DFT results

Q: What does SevenNet-0 (machine-learned potential) give for NiAl₅ in Cmmm?
A: The ΔHf is -0.14 eV atom⁻¹.

Task: estimate the rev-vdW-DF2 result for a (100) slab of WMo₅ in C2/m (3.8 Å thin film).
Answer: work function Φ 4.43 eV

Q: What does PBEsol give for Ga3Al2As2Sb3 in Cm?
A: The mean atomic volume is 26.3 A^3/atom.

Q: What does PBE+SOC give for the (001) surface of SnC in Fm-3m (4.7 Å film)?
A: The work function Φ is 4.23 eV.

Task: estimate the WC result for alpha-PtO2 in P-3m1.
Answer: average electron effective mass 0.88 m_0

Q: What does PBEsol give for hcp Hf in P63/mmc?
A: The mean atomic volume is 21.7 A^3/atom.
Measurements on it find a volume of 22.38 Å³/atom (diffraction).

Q: What does ADP (force field) give for a (111) slab of nickel (6.0 Å thin film)?
A: The surface formation energy is 2.00 J m-2.
Experimentally, Ni (Fm-3m) has a mean surface energy of 2.28 J/m² (crystal-vapor).

Q: What does PBEsol give for a slab cut parallel to the (101̄0) plane of boron phosphide (thickness ≈ 8 Å, In substituted for the outermost B)?
A: The density of electronic states g(E) within roughly 0.2 eV on either side of the Fermi level is 0.368 states/eV per atom.

Q: What does HSE03 give for the (110) surface of thortveitite-type Mg2As2O7 in C2/m (15.5 Å film)?
A: The ionization energy is 8.74 eV.

Q: What does r²SCAN+SOC give for ordered Ta₀.₅Nb₀.₅C in P4/mmm (remark: doubtful)?
A: The density of electronic states g(E) within roughly 0.4 eV on either side of the Fermi level is 0.322 states/eV per atom.

Q: What does PBEsol give for Sn₂SiGe₃ in P3m1?
A: The density of electronic states g(E) within roughly 0.4 eV on either side of the Fermi level is 0.092 states/eV per atom.

Q: What does r2SCAN give for Nb₃Ga₂ in P4/mbm?
A: The a-axis length is 6.901 Å and the c-axis lattice parameter is 3.508 Å.
Experimentally, it has a = 6.922, c = 3.5 Å (diffraction).

Q: What does PBEsol give for a slab cut parallel to the (112̄0) plane of nickel arsenide (~7 Å thick)?
A: The calculated electronic band gap is 0.00 eV.

Q: What does PBEsol give for TaNbVN₃ in P6̄?
A: The mean atomic volume is 10.5 A^3/atom.

Task: estimate the PBEsol result for Sn3SiO8 in Immm.
Answer: hole effective mass (harmonic mean over directions) 1.377 m_0 and energy of mixing ΔE_mix (reference states: SnO₂ and SiO₂, both in space group P42/mnm) 80.16 meV/atom

Q: What does PW91 give for a (100) slab of tin monophosphide in I4mm (11.5 Å thin film)?
A: The work function Φ is 4.76 eV.